Computed values

When LaHBrCl (space group R3m) is calculated with r²SCAN+rVV10, the V/N is 24.0 A^3/atom.
When FeN4 (space group C2/m) is calculated with r²SCAN, the V/N is 9.4 A^3/atom.
When Sn6PTe3Se2 (space group C2/m) is calculated with r²SCAN+rVV10, the V/N is 28.0 A^3/atom.
When Sc3Au4Ge2Si2 (space group Immm) is calculated with r²SCAN, the V/N is 17.9 A^3/atom.
When Sc4RhZn2Al (space group R-3m) is calculated with r²SCAN, the V/N is 18.2 A^3/atom.
When A15 AuZr3 is calculated with r²SCAN, the V/N is 20.9 A^3/atom. When it is measured, the volume is 20.64 Å³/atom (diffraction).
When CuGdBaSeS2 (space group Cmcm) is calculated with r²SCAN+rVV10, the V/N is 24.4 A^3/atom.
When Zn2Ag2Sr (space group I4/mmm) is calculated with r²SCAN, the V/N is 22.0 A^3/atom.
When SnCo5Mn2B2 (space group P4/mbm) is calculated with r²SCAN, the V/N is 10.9 A^3/atom.
We ran r²SCAN on K2Cu3(SeO3)4 (space group P-1) and found that its V/N is 14.7 A^3/atom.
When Rb3CuPd2F9 (space group C2/m) is calculated with r²SCAN+U, the V/N is 15.2 A^3/atom.
We ran r²SCAN+U+rVV10 on TiH2P2O6 (space group P-3) and found that its V/N is 11.4 A^3/atom.
We ran r²SCAN+rVV10 on C2H8B2F6LiNO (space group Cmcm) and found that its V/N is 9.0 A^3/atom. In experiments on it, the volume is 9.37 Å³/atom (100 K, diffraction).
When SnGaV6 (space group Amm2) is calculated with r²SCAN, the V/N is 14.7 A^3/atom.
When C15H10Cl2N2O2 (space group P-1) is calculated with r²SCAN+rVV10, the V/N is 10.8 A^3/atom.
We ran r²SCAN+U on SnCr2SrO6 (space group R3) and found that its V/N is 11.5 A^3/atom.
We ran r²SCAN on Al2Si2O7 (space group C2/m) and found that its V/N is 9.8 A^3/atom.
We ran r²SCAN on Li4MgCd3 (space group P-4m2) and found that its V/N is 18.9 A^3/atom.
When Ca2LuTaO6 (space group P21/c) is calculated with r²SCAN, the V/N is 12.8 A^3/atom.
We ran r²SCAN on PaK2F6 (space group P4_2/mnm) and found that its V/N is 21.2 A^3/atom.
We ran r²SCAN on HfTi2Ni3PdAs4 (space group Pm) and found that its V/N is 15.4 A^3/atom.
When Y3RuPd2 (space group P4/mmm) is calculated with r²SCAN, the V/N is 20.7 A^3/atom.
We ran r²SCAN on GaFeVC (space group P-3m1) and found that its V/N is 11.2 A^3/atom.
When RuCd2MgO6 (space group P2_1/c) is calculated with r²SCAN, the V/N is 11.2 A^3/atom.